DFT results

- Hf2Si2PI (P4mm), neutral Si-on-P antisite, 24-atom cell, from the pure elements: PET-OMat-S (machine-learned potential) E_form 1.45 eV
- In2AlP2As (Cm, monoclinic), (0 1 0) surface plane, 4.1 Å thick layer: PBE+D3 electron affinity χ 3.42 eV
- CoZnO3 (R-3), Mg substituting for Zn, 1 in 8: DFT (PBE) M_tot per cell 8 Bohr magnetons, maximum spin magnetic moment on a single atom 0.709 Bohr magnetons
- palladium nickel germanide (PdNiGe2) (P2_1/m, monoclinic): DFT (PBE) formation energy per atom -0.36 eV atom⁻¹
- Pb4SOSeTe (P2/m, monoclinic): DFT (PBE) formation energy per atom -0.50 eV atom⁻¹
- cubic potassium hexafluorosilicate (Fm-3m, cubic), (1 1 0) surface plane, 11.5 Å thick layer: DFT (PBEsol) average nearest-neighbor distance 1.939 Å, height difference between the highest and lowest nuclei in the film 10.77 Å, min. internuclear distance 1.685 Å
- lanthanum scandium indium oxide (La2ScInO6) (P2_1/c, monoclinic), (0 1 0) surface plane, 5.9 Å thick layer: DFT (PBEsol) surface energy 1.09 J m-2
- ordered Cs0.5Rb0.5 (P4/mmm, tetragonal), neutral Cs on the Rb site, 32-atom host supercell: DFT (PBE) density of states N(E) averaged over approximately E_F ± 0.4 eV 1.031 states/eV per atom
- TiSi (titanium monosilicide) (Pnma, orthorhombic), Zn incorporated on the Si sublattice, 6.25% Zn doping, +2.4% biaxial strain in the (100) plane: DFT (PBE) unit-cell edge length a 6.418 Å, unit cell dimension b 3.738 Å, lattice constant c 5.131 Å, average nearest-neighbor distance at the 9-coordinate dopant site 2.646 Å, per-atom volume change ΔV/V_0 0.297 %
- magnesium cadmium zinc oxide (MgCdZn2O4) (Cm, monoclinic): MACE-MPA-0 (machine-learned potential) wavenumber of the lowest-lying optical phonon at the Brillouin zone centre (negative if imaginary) 66.60 cm⁻¹
- AlIn5P2As3Sb (P1, triclinic), neutral P-site vacancy (next to 4 In), 36-atom host supercell: DFT (r2SCAN) mean radial displacement of the defect's first coordination shell (positive outward) -0.254 Å, largest host-atom relaxation distance 0.677 Å
- In2Ga2AlN5 (R3m), neutral In vacancy (site 2 of 2), 40-atom cell, from the pure elements: DFT (LDA) E_form 3.49 eV
- low quartz (silica): BKS (force field) volume 12.7 Å³ per atom [expt.: volume = 12.54 Å³/atom (diffraction)]
- MgZnAl8Hf2N12 (Cm, monoclinic): DFT (PBE) (remark: doubtful: it includes the strain energy of another functional's geometry) formation energy referenced to the Cm phases of MgAl4HfN6 and ZnAl4HfN6 0.104 meV atom⁻¹
- Al3PAs2 (I-4m2, tetragonal), neutral Al-site vacancy (next to 4 As), relative to the pure elements, supercell of 30 atoms: DFT (LDA) (remark: doubtful: it includes the strain energy of another functional's geometry) E_form 4.55 eV
- AgTaO3 (silver tantalate) (R-3c, rhombohedral), neutral Ag on the Ta site, 30-atom host supercell: HSE06@PBE calculated largest eigenvalue gap in the neighborhood of the Fermi level 2.243 eV, calculated HOMO-LUMO energy gap ΔE_HL 0.781 eV
- MoSeTe (R3m, rhombohedral): HSE06@PBE calculated E_g (direct) 1.963 eV
- ordered Ta0.5Nb0.5C (P4/mmm, tetragonal), neutral Ta-site vacancy, 32-atom host supercell: DFT (PBEsol) density of states N(E) averaged over approximately E_F ± 0.4 eV 0.319 states/eV per atom
- InAs (indium arsenide) (I-4m2, tetragonal), Cd incorporated on the In sublattice, 12.5% Cd doping, -3% biaxial strain in the (001) plane: DFT (PBEsol) unit-cell edge length a 4.175 Å, lattice constant c 6.272 Å, average nearest-neighbor distance at the 4-coordinate dopant site 2.581 Å, per-atom volume change ΔV/V_0 -0.258 %
- Sn2Si3C2Ge3 (Cm): DFT (LDA) (remark: doubtful: it includes the strain energy of another functional's geometry) formation energy per atom 0.39 eV atom⁻¹
- Lu-In compound LuIn3 (Pm-3m, cubic), (1 1 1) surface plane, 10.4 Å thick layer: DFT (PBEsol) average nearest-neighbor distance 3.141 Å, height difference between the highest and lowest nuclei in the film 8.232 Å, min. internuclear distance 3.098 Å
- GaAlB2N4 (P3m1, trigonal), O incorporated on the N sublattice (next to 1 B), 1/16 substitution: DFT (PBE) (remark: doubtful: it includes the strain energy of another functional's geometry) substitutional energy -1.11 eV
- Ga2Al3P4As (R3m), (11-20) surface, 5.8 Å film: vdW-DF-C09 electron affinity χ 5.03 eV
- In3GaO6 (R3), N substituting for O (site 2 of 2), 1 in 24: SevenNet-0 (machine-learned potential) substitutional energy 4.44 eV